DFT results

formula; space group; system; method; remark; result; lab value
barium bismuth iridium oxide (Ba₂BiIrO₆); R3̄, No. 148; -; r²SCAN; -; "largest atomic moment 0.85 μB; magnetisation 0.00 T; lead of parallel spins over the best other order -3 meV per magnetic atom"; -
SrMg5Sn2; Immm; (010) surface; r²SCAN; -; work function 3.14 eV; -
magnesium cadmium zinc telluride (MgCdZn₂Te₄); I4̄, No. 82; -; HSE06; -; calculated band gap 2.25 eV; -
D019 WIr₃; -; -; r2SCAN+rVV10; -; "density 22.01 g/cm³; energy above competing phases -67 meV/atom; cohesive energy 8.11 eV/atom; states at Fermi level 0.49 per eV per atom"; -
CaSiN₂; Cmce, No. 64; -; r2SCANh; -; "calculated least direct gap 3.39 eV; density 3.20 g/cm³; energy above competing phases 66 meV/atom"; CaSiN2 (orthorhombic, Pbca): optical gap 4.16 eV (approximate value, diffuse reflection spectrum)
intermetallic Mn₂Co; Imma, No. 74; -; r²SCAN; -; formation energy -0.11 eV/atom; -
ZnAlSbTe; R3m; -; a learned potential, quasi-harmonic to first order, on a structure that the potential relaxed and DFT didn't; -; thermal expansion along c at 300 K by a learned potential 6.3 10⁻⁶/K; -
Sc₃CS₂; Immm, No. 71; -; the RPA on formation and cohesion (on r2SCAN's orbitals); -; "cohesive energy by the RPA 5.77 eV per atom; formation energy by the RPA -1.71 eV per atom"; -
InGaAsP; Cc, No. 9; -; r2SCAN+rVV10; -; net magnetic moment 0.00 μB/atom; -
CuPS; Pnma, No. 62; -; r²SCAN; -; mass that the first step gives off as S 5.1 %; -
chalcopyrite MgSnP₂; -; -; G0W0 from r2SCAN (with r2SCAN's spin-orbit coupling added); -; "calculated least direct gap by G0W0 with spin-orbit coupling 2.28 eV; calculated excess of the least direct gap over the band gap by G0W0 with spin-orbit coupling 0.00 eV"; -
sodium bromide (NaBr); P6₃/mmc, No. 194; -; diffusion Monte Carlo on cohesion (with LDA's fixed nodes); -; cohesive energy by diffusion Monte Carlo 3.06 eV per atom; NaBr (Fm-3m): cohesive energy 138.6 kcal/mol
TeF₆; R3̄, No. 148; -; HSE06; -; calculated least direct gap 7.34 eV; -
Co8Zn; I4/mmm; -; the RPA on formation and cohesion (on r2SCAN's orbitals); -; cohesive energy by the RPA 3.77 eV per atom; -
intermetallic Au₅Tl; P6/mmm, No. 191; (101̄0) slab; r²SCAN; -; work function 4.19 eV; -
α-RbN3; I4/mcm; -; r²SCAN; -; electronic permittivity by r2SCAN 2.46; -
Ca₅B₄TeO₁₄; P4/mnc, No. 128; -; r²SCAN; -; "density 3.65 g/cm³; energy above competing phases 40 meV/atom; cohesive energy 5.98 eV/atom"; -
Sr₃(BO₃)P; P6₃/mmc, No. 194; (101̄2) slab; r²SCAN; may be polar; surface energy 1.35 J/m2; -
Mg3N2; Pn-3m; (100) surface; r²SCAN; -; surface energy 0.01 J/m2; -
y-Y₂Si₂O₇; -; -; HSE06; -; "Young's modulus in HSE06 161 GPa; shear modulus 63.5 GPa; bulk modulus 114 GPa"; "Y2Si2O7 (C2/m): shear modulus 65 GPa; Y2Si2O7 (beta (type C), C2/m): Young's modulus 188 GPa (ceramic, 300 K, nanoindentation); Y2Si2O7 (γ, P21/c): bulk modulus 112 GPa (ceramic)"
Li3Ni4SbO8; I4/mmm; -; HSE06; -; volume 9.2 Å³/atom; -
intermetallic LuFe₂; P6₃/mmc, No. 194; -; r²SCAN; -; volume 15.8 Å³/atom; -
SiSe; Cmc21; (010) surface; r2SCAN+rVV10; -; ionization energy 4.96 eV; -
hafnium palladium hydride (HfPdH); Cmcm, No. 63; -; r²SCAN; -; "density 12.49 g/cm³; energy above competing phases 146 meV/atom; cohesive energy 4.80 eV/atom; states at Fermi level 0.43 per eV per atom"; -
zinc-blende ZnS; F4̄3m, No. 216; -; HSE06; -; calculated least direct gap 3.38 eV; band gap 3.84 eV (β, zincblende)
InGeSe₃; R3̄, No. 148; -; r2SCAN+rVV10; -; volume 25.5 Å³/atom; -
barium niobium oxide (Ba₃Nb₄O₁₂); Im3̄m, No. 229; -; r²SCAN; -; bulk modulus 192 GPa; -
intermetallic ZrTi₂Ni; Cmcm, No. 63; (112) slab, non-spin-polarized; r²SCAN; -; work function 3.96 eV; -
LaBi3S6; P21/m; (101) surface; r2SCAN+rVV10; -; surface energy 0.39 J/m2; -
titanium niobium silicide (Ti₂NbSi); P4₂/n, No. 86; (001) slab; PBEsol; -; work function 4.17 eV; -
ScO2; C2/m; -; r2SCAN+rVV10; -; volume 10.4 Å³/atom; -
KNaS₂O₇; P1̄, No. 2; -; diffusion Monte Carlo on cohesion (with LDA's fixed nodes); -; cohesive energy by diffusion Monte Carlo 4.25 eV per atom; -